Calculated properties

Q: What does DFT (LDA) give for ordered W$_{0.5}$Mo$_{0.5}$S$_{1.5}$Se$_{0.5}$ (P3m1)?
A: The mean atomic volume is 17.6 Å³/atom.

Task: estimate the DFT-HSE06 result for a sheet of ScGe2SbS5 (-2% biaxial strain in its plane).
Answer: theoretical E$_g$^dir 1.177 eV

Q: What does CHGNet 0.3.0 (machine-learned potential) give for AuIn$_2$ (Fm$\bar{3}$m)?
A: The bulk modulus B is 41 GPa.

Q: What does PET-OMat-S (machine-learned potential) give for marcasite-type FeSe$_2$ (Pnnm) (+2.4% [010] uniaxial strain)?
A: The mean atomic volume is 16.9 Å³/atom.
As measured, unstrained FeSe2 (Pnnm) has a volume of 16.48 Å³/atom (50 K, diffraction).

Task: estimate the rigid-ion Morse (force field) result for MgNi$_2$O$_3$ (P$\bar{3}$m1) (remark: without LO-TO splitting).
Answer: highest optical phonon frequency at Γ 714 1/cm

Q: What does DFT-r2SCAN give for ordered Zr$_{0.25}$Ti$_{0.75}$GeSi (C2) (+0.5% [001] uniaxial strain)?
A: The theoretical band gap E$_g$ is 0.00 eV.

Q: What does PBE+D3(BJ) give for ordered GeS$_{1.5}$Se$_{0.5}$ (P3m1)?
A: The volumetric mass density is 4.438 g/cm^3, the mean nearest-neighbour distance is 2.446 Å, the unit-cell parameter a is 3.455 Å, the c is 11.59 Å and the avg. NN distance at the Ge site (6 neighbors) is 2.455 Å.

Task: estimate the LAK result for NiFe (Fmmm).
Answer: net spin moment 1.77 μB/atom
Experimentally, Fe0.5Ni0.5 (alloy, Fm-3m) has a saturation moment per atom of 1.65 μB (magnetisation).

Task: estimate the HSE06@PBE result for ordered Ga$_{0.75}$Al$_{0.25}$As (P3m1).
Answer: theoretical E$_g$^dir 1.370 eV
Measurements on Ga0.75Al0.25As (alloy, F-43m) find a band gap of 1.81 eV (film, 300 K, direct, reflectivity).

Task: estimate the DFT-PBEsol result for cadmoselite (CdSe).
Answer: elastic stiffness c33 82.22 GPa, elastic stiffness c44 12.77 GPa, Poisson's ratio from the Hill-averaged bulk and shear moduli 0.370, polycrystalline longitudinal elastic wave velocity v$_l$ 3.574 km/s, polycrystalline transverse sound velocity 1.623 km/s and θ$_D$^el 178.9 K
In experiments on CdSe (P63mc), the C33 is 83.6 GPa (hexagonal, single crystal, constant electric field), the C44 is 13.15 GPa (single crystal, 300 K), the Poisson's ratio is 0.38 (polycrystal, 295 K, from pulse-echo speeds of sound), the longitudinal speed of sound is 3.68 km/s (polycrystal, 295 K, ultrasonic pulse-echo), the transverse speed of sound is 1.59 km/s and the Debye temperature is 181 K.

Task: estimate the DFT-PBEsol result for ordered Ti$_{0.5}$Hf$_{0.5}$C (R$\bar{3}$m).
Answer: mean atomic volume 11.1 Å³/atom

Task: estimate the revPBE+D3(BJ) result for Sb$_2$Te$_3$ (R$\bar{3}$m) (-3% (0001) biaxial strain).
Answer: theoretical band gap E$_g$ 0.00 eV
In experiments on unstrained Sb2Te3 (tetradymite, R-3m), the band gap is 0.3 eV (298 K).

Q: What does DFT-PBE give for SnTiSi$_2$O$_8$ (Pmmm)?
A: The lowest ω$_{opt}$(Γ) (< 0 if imaginary) is -157.7 1/cm and the average electronic part of the relative permittivity is 4.859.

Q: What does DFT-r2SCAN give for Cs$_3$RbCo$_2$O$_5$ (C2/c)?
A: The highest spin magnetic moment among all atomic sites is 2.810 μB.

Task: estimate the DFT-PBE result for AlB$_4$N$_5$ (R3m) (+1% (10$\bar{1}$0) biaxial strain).
Answer: theoretical E$_g$^dir 3.817 eV

Q: What does DFT-PBEsol give for NaLi$_2$Sc$_3$N$_3$Cl$_3$ (Cm) (-1.2% (010) biaxial strain)?
A: The E$_{strained}$ − E$_{unstrained}$ is 1.825 meV atom⁻¹ and the half-trace of the in-plane stress tensor (compression negative) is -1.700 GPa.

Task: estimate the DFT-r2SCAN result for MoReS$_3$Se (P3m1).
Answer: density of states within about 0.4 eV of the Fermi energy 0.395 states/eV per atom, spin polarization P close to the Fermi level 31.49 % and highest spin magnetic moment among all atomic sites 0.648 μB

Task: estimate the DFT-PBE result for α-cristobalite SiO$_2$.
Answer: theoretical band gap E$_g$ 5.53 eV
Measurements on SiO2 (quartz, P3121) find a band gap of 9.0 eV (approximate).

Task: estimate the RPBE result for monoclinic GaAlO$_3$ (+1.2% (010) biaxial strain).
Answer: mean atomic volume 10.9 Å³/atom

Task: estimate the MACE-MPA-0 (machine-learned potential) result for Li$_5$MoNAs$_2$ (P4/mmm) (remark: without LO-TO splitting).
Answer: highest optical phonon frequency at Γ 622 1/cm

Task: estimate the MACE-MPA-0 (machine-learned potential) result for Hf3Zr4Sn (Pmm2) (+1.5% uniaxial strain along [001]).
Answer: E$_{strained}$ − E$_{unstrained}$ 1.310 meV atom⁻¹ and uniaxial normal stress (compression negative) 1.227 GPa

Task: estimate the PET-OMat-S (machine-learned potential) result for CoPt$_2$NiAl$_4$ (I4mm).
Answer: elastic stiffness c44 89.88 GPa, Poisson's ratio from the Hill-averaged bulk and shear moduli 0.362, polycrystalline longitudinal elastic wave velocity v$_l$ 4.856 km/s, polycrystalline transverse sound velocity 2.259 km/s and θ$_D$^el 318.8 K

Task: estimate the MACE-MPA-0 (machine-learned potential) result for a 2D slab of Bi$_2$Se$_3$ (in-plane strain: +3.2%, biaxial).
Answer: E$_{strained}$ − E$_{unstrained}$ 7.910 meV atom⁻¹ and mean in-plane 2D stress (positive = tensile) 0.817 N/m

Task: estimate the PBE+D3(BJ) result for TaO2 (R3m).
Answer: mean atomic volume 12.4 Å³/atom
Measurements on TaO2 (I41/a) find a volume of 11.31 Å³/atom (diffraction).

Task: estimate the GFN1-xTB (tight binding) result for ZrWS$_4$ (P$\bar{6}$m2) (+2% (0001) biaxial strain) (remark: doubtful: it relaxed to a cell whose proportions differ from the given one's by over 8%).
Answer: mean atomic volume 19.6 Å³/atom

Task: estimate the DFT-PBEsol result for a 2D slab of ordered MoS$_{1.5}$Se$_{0.5}$ (uniaxial Δa/a$_0$ = +1.5%, with a the shortest lattice vector).
Answer: E$_{strained}$ − E$_{unstrained}$ 2.303 meV atom⁻¹ and 2D uniaxial stress σ (positive in tension) 1.800 N/m

Q: What does MACE-MPA-0 (machine-learned potential) give for HoOs$_2$Sn$_2$ (I4/mmm)?
A: The mean atomic volume is 21.6 Å³/atom.

Q: What does HSE06@PBE give for 4H-SiC (P63mc) (-3.6% biaxial strain in the (0001) plane, other dimensions held)?
A: The theoretical E$_g$^dir is 4.288 eV.
Experimentally, unstrained SiC (3C, F-43m) has a smallest direct gap of 6.0 eV (298 K).

Q: What does DFT-PBE give for CsPt$_2$Se$_3$ (R$\bar{3}$m) (+0.5% (0001) biaxial strain)?
A: The unit-cell parameter a is 7.586 Å, the c is 21.74 Å, the volumetric mass density is 6.990 g/cm^3, the mean nearest-neighbour distance is 2.678 Å, the smallest first-neighbour distance of platinum is 2.478 Å and the d$_{max}$ from Pt to its first coordination shell is 2.556 Å.

Task: estimate the MACE-MPA-0 (machine-learned potential) result for Pb$_2$ZrNbO$_6$ (I4mm).
Answer: mean atomic volume 14.8 Å³/atom

Task: estimate the r2SCAN+D3(BJ) result for ordered In$_{0.5}$Al$_{0.5}$P$_{0.5}$Sb$_{0.5}$ (R3m) (-2% (0001) biaxial strain).
Answer: theoretical band gap E$_g$ 0.68 eV

Q: What does DFT-r2SCAN give for Ti$_2$TaCo$_3$ (Cm)?
A: The density of states within about 0.4 eV of the Fermi energy is 0.879 states/eV per atom.